Simulation summary

HSE predicts that the (11$\bar{2}$0) facet of Na1 Rh1 S2 (P$\bar{3}$m1, trigonal) (film 3.6 angstroms in thickness) (remark: doubtful) has a work function of 5.15 eV.
r²SCAN+SOC predicts that Al1 Ge2 La1 (Cmcm, orthorhombic) (remark: doubtful: it includes the strain energy of another functional's geometry) has a formation energy of -0.56 eV per atom.
TM gives Ni$_{Si}$ in Si1 Zr2 (I4/mcm, tetragonal) (1 in every 8 substituted) a density of states within about 0.4 eV of the Fermi level of 0.774 states/eV per atom.
r²SCAN predicts that neutral V$_{Al}$ (next to 10 Al and 1 Ni) in Al12 Ni1 Ru1 (Amm2, orthorhombic) (42-atom simulation cell) has a density of states within about 0.4 eV of the Fermi level of 0.343 states/eV per atom.
LDA (VWN) predicts that Ag2 Cu5 Ni1 (Pmmm, orthorhombic) has a density of states within about 0.4 eV of the Fermi level of 0.442 states/eV per atom.
HSE predicts that triclinic BiNbO$_4$ has a lattice constant a of 5.531 Å, a lattice constant b of 7.647 Å and a lattice constant c of 8.005 Å. Measurements on it find a = 5.538, b = 7.618, c = 7.932 Å (single crystal, single-crystal X-ray diffraction, on the paper's own axes).
mBEEF predicts that neutral V$_{La}$ (next to 4 Ge and 2 I) in Ge3 I5 La6 (P$\bar{1}$, triclinic) (28-atom simulation cell) has a density of states within about 0.4 eV of the Fermi level of 0.329 states/eV per atom.
r²SCAN gives Au substituting for In in In (I4/mmm) (1 in 32) a density of states within about 0.4 eV of the Fermi level of 0.416 states/eV per atom.